With r2SCAN+U, we obtain for Fe$_{3}$TiO$_{6}$ in C2/m, no. 12 a net magnetization of 0.00 μB per atom. With r2SCAN meta-GGA, we obtain for Rh$_{4}$PtZn$_{4}$Ge in R$\bar{3}$m, no. 166 an energy change ΔE$_{rxn}$ on separating out solid Zn of 1.03 eV per Zn atom and a first-step mass loss due to Zn release of 13.9 %. With r2SCAN meta-GGA, we obtain for ZrIrBi in F$\bar{4}$3m, no. 216 a net magnetization of 0.00 μB per atom. Calculations on CaMgV$_{2}$O$_{4}$ in R$\bar{3}$m, no. 166 with r2SCAN+U yield an incompressibility of 159 GPa. With r2SCAN+rVV10, we obtain for BiSbF in P1, no. 1 a mass per unit volume of 7.98 g/cm^3, an E$_{hull}$ (compound itself excluded from the hull) of 52 meV per atom, an energy of cohesion of 3.22 eV per atom and an electronic DOS g(E$_{F}$) of 0.13 per eV per atom. With r2SCAN meta-GGA, we obtain for B1 vanadium(IV) carbide a cell volume per atom of 8.9 Å³ per atom. Experiment gives it a volume of 9.14 Å³/atom (diffraction). With r2SCAN meta-GGA, we obtain for WBeC in Pnma, no. 62 a formation energy per atom of 0.21 eV per atom. With r2SCAN+rVV10, we obtain for Ag2Ge2RuS5 in R-3m a formation energy per atom of -0.19 eV per atom. Calculations on Ba$_{2}$BeP$_{2}$ in Ibam, no. 72 with r2SCAN meta-GGA yield a calculated band gap of 0.80 eV. With r2SCAN+U+rVV10, we obtain for TiCO$_{3}$ in Cmmm, no. 65 a mass per unit volume of 3.24 g/cm^3, an E$_{hull}$ (compound itself excluded from the hull) of 272 meV per atom and an electronic DOS g(E$_{F}$) of 0.16 per eV per atom. Calculations on EuNi$_{3}$N$_{3}$ in C2/c, no. 15 with r2SCAN meta-GGA yield a net magnetization of 0.00 μB per atom. With r2SCAN meta-GGA, we obtain for LaTa$_{2}$NbN$_{6}$ in I4/mmm, no. 139 a net magnetization of 0.00 μB per atom. Calculations on Ca7LaCo8N8 in P-4m2 with r2SCAN meta-GGA yield a mass per unit volume of 4.59 g/cm^3, an E$_{hull}$ (compound itself excluded from the hull) of 24 meV per atom, an energy of cohesion of 4.67 eV per atom and an electronic DOS g(E$_{F}$) of 0.28 per eV per atom. With r2SCAN meta-GGA, we obtain for Mg4VO5 in I4/mmm a formation energy per atom of -2.81 eV per atom. Calculations on the (001) surface of Cr2Se2S in C2/c with r2SCAN+rVV10 yield a valence band maximum below the vacuum level of 6.34 eV. Calculations on InAl$_{3}$S$_{6}$ in P3$_{1}$, no. 144 with the RPA on formation and cohesion (on r2SCAN's orbitals) (remark: from fcc In) yield a RPA-calculated E$_{form}$ of -1.18 eV per atom. With r2SCAN+rVV10, we obtain for the (001) surface of ReTe2Cl12 in P-1 a γ$_{surf}$ of 0.10 J m⁻². Calculations on FeSnAs in Pmmn, no. 59 with r2SCAN+rVV10 yield a formation energy per atom of 0.10 eV per atom. Calculations on Cs$_{4}$(CN)Br$_{3}$ in R3m, no. 160 with diffusion Monte Carlo on cohesion (with LDA's fixed nodes) yield an E$_{coh}$ (DMC) of 3.67 eV per atom. With r2SCAN meta-GGA, we obtain for SrAlO$_{2}$F in P2$_{1}$/m, no. 11 a mass per unit volume of 4.32 g/cm^3, an E$_{hull}$ (compound itself excluded from the hull) of 92 meV per atom and an energy of cohesion of 5.91 eV per atom. Calculations on La$_{5}$Cu$_{4}$GaAl$_{15}$ in P1, no. 1 with r2SCAN meta-GGA yield a formation energy per atom of -0.52 eV per atom. With r2SCAN+rVV10, we obtain for ZrMoO5 in P21/c a net magnetization of 0.00 μB per atom. Calculations on Mo$_{3}$PN$_{4}$ in P$\bar{4}$2c, no. 112 with r2SCAN+rVV10 yield a cell volume per atom of 11.1 Å³ per atom. With r2SCAN+U, we obtain for NiPdF$_{4}$ in Pnc2, no. 30 a formation energy per atom of -1.84 eV per atom. With r2SCAN meta-GGA, we obtain for the (100) surface of TiO2 in C2/c a γ$_{surf}$ of 0.89 J m⁻². In the lab, TiO2 (rutile, P42/mnm) shows a mean surface energy of 2.2 J/m² (surface enthalpy). Calculations on AcCoNi$_{4}$ in Cmmm, no. 65 (double counting: fixed, bands: r2scan, kelvin: 600) with r2SCAN+DMFT at 600 K with a fixed double counting yield a proportion of states on the magnetic ions at the poorer edge of the DMFT band gap, defined as 0 if the gap is absent or set by a broad band of 0.00 %. Calculations on SrLa$_{2}$MnO$_{6}$ in P2$_{1}$/m, no. 11 with r2SCAN+U yield a formation energy per atom of -3.12 eV per atom. Calculations on ZnPd$_{2}$SiO$_{5}$ in P222$_{1}$, no. 17 with r2SCAN meta-GGA yield a cell volume per atom of 12.4 Å³ per atom. Calculations on Ca4HfAs4 in P21/c with r2SCAN meta-GGA yield a cell volume per atom of 26.7 Å³ per atom. With r2SCAN meta-GGA, we obtain for Li$_{4}$O(O$_{2}$) in C2/m, no. 12 a formation energy per atom of -1.70 eV per atom. With r2SCAN meta-GGA, we obtain for Ba$_{3}$MoS$_{6}$ in P6$_{3}$/mmc, no. 194 a formation energy per atom of -1.47 eV per atom. With r2SCAN meta-GGA, we obtain for Mg$_{2}$Cr$_{5}$C$_{3}$ in P2$_{1}$/m, no. 11 a mass per unit volume of 4.94 g/cm^3, an E$_{hull}$ (compound itself excluded from the hull) of 61 meV per atom, an energy of cohesion of 4.31 eV per atom and an electronic DOS g(E$_{F}$) of 0.45 per eV per atom.